1. pyrite-type NiSe2: DFT-r2SCAN V/N 18.3 A^3/atom [experimental value: volume 17.65 Å³/atom (diffraction)]
2. rhombohedral double perovskite Ba2BiO6Ta (11-20) surface: DFT-r2SCAN (remark: may be polar) specific surface energy 1.19 J/m^2
3. Cu3Pt4 (space group R-3m, rhombohedral): DFT-r2SCAN V/N 13.9 A^3/atom
4. NTi3 (space group R-3c, rhombohedral): DFT-r2SCAN theoretical E_g 0.00 eV